First-principles data

Calculations on a (100)-oriented surface of L21 YAg2In with DFT (r2SCAN) yield a surface energy of 1.21 J/m2.

With r2SCAN+rVV10, we obtain for Tl4SiS4 in Cc, no. 9 a net magnetic moment of 0.00 μB/atom.

With DFT (r2SCAN), we obtain for a (13-1)-oriented surface of ordered Sr0.125Ca0.875VO2 in C2, no. 5 (remark: may be polar) a surface energy of 1.19 J/m2.

Calculations on a (100)-oriented surface of Zr3InC in Pm-3m, no. 221 (slab: large) with RPBE yield an adsorption energy of H by RPBE of -0.67 eV.

Calculations on a (100)-oriented surface of Sc4Sb3 in I-43d, no. 220 with RPBE yield an adsorption energy of N by RPBE of -2.96 eV.

Calculations on Ca2Au2Bi in Cmmm, no. 65 with r2SCAN+rVV10 yield a formation energy of -0.84 eV/atom.

With DFT (r2SCAN), we obtain for La2Sc2O in P4/mmm, no. 123 a surface energy of the lowest termination of the easiest face of 1.05 J/m² and a work function of the lowest termination of the easiest face of 2.76 eV.

Calculations on the neutral point defect V_{Ga} in La3Ga4Ge4 in Immm, no. 71 with r2SCAN+rVV10 yield a change of the net moment by a vacancy of 0.00 μB.

With r2SCAN+U, we obtain for Sr2CrSbO6 in I4/m a density of 6.03 g/cm³ and an energy above competing phases of -35 meV/atom.

Calculations on the (221) surface of A15 Mo3Ga in Pm-3n with DFT (r2SCAN) yield a work function of 4.17 eV.

With RPBE, we obtain for the (100) surface of Zr8N5 in P-4m2 an adsorption energy of CO by RPBE of -3.747 eV.

Calculations on TbSbTe in P4/nmm, no. 129 with r2SCAN+rVV10 yield a density of 8.10 g/cm³, an energy above competing phases of -91 meV/atom and a states at Fermi level of 0.18 per eV per atom.

With r2SCAN with spin-orbit coupling, we obtain for Hg7Cd8OsTe8S8 in P1, no. 1 an overall share of the conduction edge's spins on one axis in r2SCAN of 63 % and a valley splitting of the valence edge in r2SCAN of 0.000 meV.

Calculations on ScAlCO in P63mc with r2SCAN+rVV10 yield a computed least direct gap of 2.67 eV.

Calculations on Nb2CAs MAX phase in P63/mmc with DFT (r2SCAN) yield a bulk modulus of 216 GPa. Experiment gives it a bulk modulus of 224 GPa (295 K, synchrotron X-ray diffraction in a diamond anvil cell to 41 GPa).

Calculations on ordered Sr0.875Ca0.125Al2Si2O8 in P-3, no. 147 with DFT (r2SCAN) yield a net magnetic moment of 0.00 μB/atom.